Computed values

- Ga2TeSe (P-3m1), -0.75% uniaxial strain along [1-100]: PBE0 calculated energy band gap 1.8 eV; vs experiment: GaTe0.5Se0.5 (alloy, monoclinic, C2/m): band gap = 1.8 eV (nanostructure, photoluminescence)